When Fe3C (Pnma) is measured, the volume is 9.67 Å³/atom (80 K, diffraction).
Q: What does MS2 give for cementite (Fe$_{3}$C)?
A: The volume is 9.3 Å³ per atom.

In experiments on ZrB12 (Fm-3m), a = 7.402 Å (cubic UB12-type, single crystal, 293 K, single-crystal XRD).
Q: What does PBE0 give for ZrB12 (Fm-3m)?
A: The lattice constant a is 7.367 Å.

Task: estimate the PBEsol result for tetragonal Ru$_{2}$Ge$_{3}$.
Answer: formation energy -0.39 eV per atom

Task: estimate the PBE+D3 result for NaLiHSiB$_{3}$O$_{8}$ (#14).
Answer: elastic constant C33 131 GPa, elastic constant C44 33.3 GPa and elastic constant C66 29.5 GPa

When GaSb (F-43m) is measured, the highest zone-centre phonon is 226 cm⁻¹ (by Raman scattering, on a bulk sample).
Q: What does r2SCANh give for zinc blende GaSb (remark: without LO-TO splitting)?
A: The highest zone-center phonon is 227 cm⁻¹.

As measured, LaNi5 (P6/mmm) has a volume of 14.42 Å³/atom (diffraction).
Task: estimate the BLYP result for CaCu5-type LaNi$_{5}$ (#191).
Answer: volume 15.2 Å³ per atom

Experimentally, CsBa2SnS4Cl (P21/c) has a volume of 30.44 Å³/atom (153 K, diffraction).
Task: estimate the optB86b-vdW result for CsBa$_{2}$SnS$_{4}$Cl (#14).
Answer: volume 30.6 Å³ per atom

Task: estimate the optB88-vdW result for CsBiGeS$_{4}$ (#14).
Answer: formation energy -0.74 eV per atom

Task: estimate the MS2 result for rock-salt LaTe (Fm-3m).
Answer: isotropic shear modulus 23.0 GPa, isotropic Young's modulus 61.2 GPa, isotropic Poisson's ratio 0.329, elastic constant C11 155 GPa, elastic constant C12 11.9 GPa and elastic constant C13 11.9 GPa

In experiments on Mg0.75Cd0.25 (P63/mmc), a = 6.26, c = 5.07 Å (D0_19, phase below 160 °C).
Task: estimate the r2SCAN+D3 result for ordered Mg$_{0.75}$Cd$_{0.25}$ (#194).
Answer: lattice constant a 6.234 Å and lattice constant c 4.939 Å

As measured, MgTiO3 (R-3) has a refractive index of 2.19 (geikielite (hexagonal), mean index).
Task: estimate the r2SCAN result for geikielite (MgTiO$_{3}$) (remark: of the electrons alone, at long wavelengths).
Answer: refractive index 2.08 and birefringence 0.274

In experiments on LaN (Fm-3m), the volume is 18.62 Å³/atom (diffraction).
Task: estimate the r2SCAN result for rock-salt LaN (Fm-3m).
Answer: volume 18.7 Å³ per atom

Q: What does r2SCAN0 give for InBr$_{3}$ (#12)?
A: The calculated least direct gap is 5.08 eV.

In the lab, LaPO4 (P21/c) shows a formation enthalpy of -1912.5 kJ/mol (monoclinic, 298 K).
Task: estimate the optB86b-vdW result for monazite LaPO$_{4}$.
Answer: formation energy -3.19 eV per atom

Task: estimate the optB88-vdW result for chalcopyrite ZnGeP$_{2}$ (#122).
Answer: isotropic shear modulus 48.6 GPa, isotropic Young's modulus 120 GPa, isotropic Poisson's ratio 0.232, elastic constant C11 119 GPa, elastic constant C12 51.0 GPa and elastic constant C13 52.5 GPa

Task: estimate the rVV10 result for tetragonal Mn$_{2}$B (remark: in its own antiferromagnetic order).
Answer: magnetic moment 0.00 μB per atom

Task: estimate the r2SCAN+rVV10 result for CaSi$_{2}$B$_{2}$O$_{8}$ (#62).
Answer: cohesive energy 6.67 eV per atom

Experiment gives LiF (Fm-3m) a C44 of 62.8 GPa (NaCl type, single crystal).
Task: estimate the optB86b-vdW result for B1 LiF.
Answer: elastic constant C33 126 GPa, elastic constant C44 62.6 GPa and elastic constant C66 62.6 GPa

Experiment gives NaCl (Fm-3m) a longitudinal speed of sound of 4780 m/s, or 4.78 km/s, a transverse speed of sound of 2.61 km/s (Voigt-Reuss-Hill average of measured elastic constants) and a Debye temperature of 281 K (298 K, calorimetric, room temperature fit).
Q: What does RPBE give for rock-salt NaCl (Fm-3m)?
A: The longitudinal speed of sound is 4.32 km/s, the transverse speed of sound is 2.52 km/s and the Debye temperature is 285 K.

Task: estimate the HSE06 result for defect chalcopyrite ZnGa$_{2}$S$_{4}$.
Answer: volume 21.3 Å³ per atom

Q: What does BLYP give for B6P (R-3m)?
A: The volume is 8.9 Å³ per atom.

Task: estimate the optB86b-vdW result for titanite-type CaSi$_{2}$O$_{5}$.
Answer: calculated least direct gap 5.22 eV

In experiments on Cu12Sb4S13 (I-43m), a = 10.34 Å (tetrahedrite).
Task: estimate the B3LYP result for Cu12Sb4S13 (I-43m).
Answer: lattice constant a 10.623 Å

Experiment gives Zr (P63/mmc) a = 3.231, c = 5.148 Å (α (hexagonal), 293 K).
Task: estimate the rVV10 result for hcp Zr.
Answer: lattice constant a 3.247 Å and lattice constant c 5.197 Å